When VTi2Zr2N5 (space group I4mm) is calculated with PET-OMat-S (machine-learned potential), the GH is 132.7 GPa, the Young's modulus E in the Hill approximation is 337.1 GPa, the elastic stiffness c11 is 426.0 GPa, the elastic stiffness c12 is 194.5 GPa, the elastic stiffness c13 is 126.4 GPa and the elastic stiffness c33 is 455.6 GPa.
We ran r2SCAN+rVV10 on avogadrite (potassium fluoborate) and found that its volume is 12.9 Å³ per atom. In experiments on it, the volume is 13.90 Å³/atom (diffraction).
When the (001) facet of ScY4La4 (space group I4/mmm) (film thickness 5.1 Å) is calculated with hybrid DFT (HSE06) (remark: doubtful: it includes the strain energy of another functional's geometry), the surface energy γ is 0.78 J/m^2.
We ran DFT (r2SCAN) on Ti4Co3Pt (space group C2/m) (remark: doubtful) and found that its volume is 14.0 Å³ per atom.
When Cu substituting for Zn in chalcopyrite ZnSnP2 (space group I-42d) (1 in 8) is calculated with r2SCAN-L (remark: doubtful: it includes the strain energy of another functional's geometry), the energy of substitution is 0.99 eV.
When a neutral Zr monovacancy (VZr) in ZrS2I2 (space group C2/m) (30-site supercell) is calculated with N12-SX (remark: doubtful: a hybrid seldom loses a moment, so this one has probably kept a false state from its start), the calculated largest spacing between adjacent energy levels near the Fermi level is 0.650 eV, the calculated gap between the highest occupied and lowest unoccupied levels is 0.354 eV, the total magnetization of the cell is 0.001 Bohr magnetons and the largest on-site spin moment is 0.352 Bohr magnetons.
We ran hybrid DFT (HSE06) on Ga2Al2N3P (space group Pm) and found that its calculated band gap Eg is 0.83 eV.
When WNbB (space group P21/m) is calculated with TM, the electronic DOS in a window of about ±0.4 eV centered on the Fermi energy is 0.305 states/eV per atom.
We ran PET-OMat-S (machine-learned potential) on Pt6IrFe (space group I4/mmm) and found that its volume is 15.1 Å³ per atom.
When Fe at the Ni position (FeNi) (8-fold site) in Ni4Ti3 (space group R-3) (1 of 16 replaced) is calculated with SOGGA11, the electronic DOS in a window of about ±0.4 eV centered on the Fermi energy is 0.877 states/eV per atom.
When the (11-20) surface of ScAu2AgGa2 (space group P-3m1) (6.7 Å film) is calculated with hybrid DFT (HSE06), the work function is 4.58 eV.
We ran DFT (r2SCAN) on the (10-10) facet of Sn4CuAuCo2 (space group P-3m1) (film thickness 7.0 Å) and found that its electronic DOS in a window of about ±0.2 eV centered on the Fermi energy is 0.561 states/eV per atom.
We ran SCAN+rVV10 on Cu substituting for Cr in WMo2Cr (space group F-43m) (1 in 8) (remark: doubtful: the moment doesn't fit the electron count, so bands are partly filled on this k-mesh) and found that its total magnetization of the cell is 1.104 Bohr magnetons and its largest on-site spin moment is 0.555 Bohr magnetons.
When the (110) facet of Cu4Ru2La3 (space group C2/m) (film thickness 7.8 Å) is calculated with optB86b-vdW, the calculated band gap Eg is 0.00 eV.
When Nb3TaCo4Si4 (space group Pmm2) is calculated with hybrid DFT (HSE06), the calculated band gap Eg is 0.00 eV.
When a neutral Y-on-Mo antisite defect (YMo) in MoY3C3 (space group Cmcm) (28-site supercell) is calculated with r2SCAN+rVV10, the electronic DOS in a window of about ±0.4 eV centered on the Fermi energy is 0.347 states/eV per atom.